Computed values

formula  space group  system  expt.  method  remark  result
tetragonal PdCoMn  #107  -  -  PBEsol  -  average volume per atom 12.5 Å³ per atom
orthorhombic CdMg₃F₈  #38  -  -  GLLB-SC  -  computed E_gap 8.63 eV
trigonal Al₄Te₂SeS  #156  (0001) biaxial strain, ε = +3%  -  LDA  -  computed min. direct gap 0.753 eV
Fe2PtPd  Cmmm  -  -  LDA (VWN)  -  magnetization M 1.59 μB/atom
perovskite cesium cadmium fluoride  -  -  -  HSE06  -  computed E_gap 5.38 eV
trigonal NbBiS₂Se₂  #156  -  -  PBE+D3(BJ)  -  average volume per atom 22.2 Å³ per atom
orthorhombic NiBaSTe  #25  P = 4 GPa  -  SCAN  doubtful: the average over energy may be far from the value at the Fermi level itself, and can even change the other way  electronic density of states near the Fermi level (within about 0.2 eV) 0.511 states/eV per atom
fct iron platinum  -  P = 5 GPa  FePt (P4/mmm): ordered moment = 2.8 μB (for Fe, by neutron diffraction, on a bulk sample)  LDA  -  electronic density of states near the Fermi level (within about 0.2 eV) 0.712 states/eV per atom; Fermi velocity averaged over the Fermi surface 4.703 10⁵ m/s; near-E_F spin polarization -28.96 %; largest on-site spin moment 2.808 Bohr magnetons
orthorhombic GeSc₂Te₄  #22  -  -  SevenNet-0 (machine-learned potential)  -  average volume per atom 29.6 Å³ per atom
orthorhombic Ti₂ScKO₆  #25  -  -  r2SCAN  doubtful  effective mass of electrons 1.48 m0
hexagonal CdHgS₂  #186  -  -  PBEsol  -  density 6.221 g cm⁻³; mean distance to the closest neighbouring atom 2.534 Å; lattice parameter a 4.148 Å; c lattice constant 13.51 Å; Cd-site bond length averaged over the 4 nearest neighbours 2.531 Å
anatase HfO2  I41/amd  -  HfO2 (phase not stated): band gap = 6.0 eV (gate oxide)  HSE03  -  computed E_gap 5.87 eV
trigonal Ga₂TeSe  #164  -1.2% [0001] uniaxial strain  -  r²SCAN+D4  -  average volume per atom 27.4 Å³ per atom
monoclinic SnSeTe  #6  -  -  PBE+D3(BJ)  -  density 6.484 g cm⁻³; mean distance to the closest neighbouring atom 2.832 Å; lattice parameter a 6.927 Å; unit cell dimension b 3.994 Å; c lattice constant 12.24 Å; lattice parameter β (conventional cell) 100.4 °
orthorhombic AlInPAs  #25  P = 1.5 GPa  -  PBEsol  -  computed E_gap 0.94 eV
hexagonal Mn₄S₂TeSe  #187  -  -  PBE  not the ground state  electronic density of states near the Fermi level (within about 0.2 eV) 0.755 states/eV per atom; near-E_F spin polarization -0.02 %; largest on-site spin moment 3.564 Bohr magnetons